{"compound": "PtS2", "space_group": "P-3m1", "system": "+0.8% uniaxial strain along [1-100]", "method": "GFN1-xTB (tight binding)", "cell volume per atom [A^3/atom]": 16.6, "measured": "unstrained PtS2 (P-3m1): volume = 18.26 Å³/atom (diffraction)"}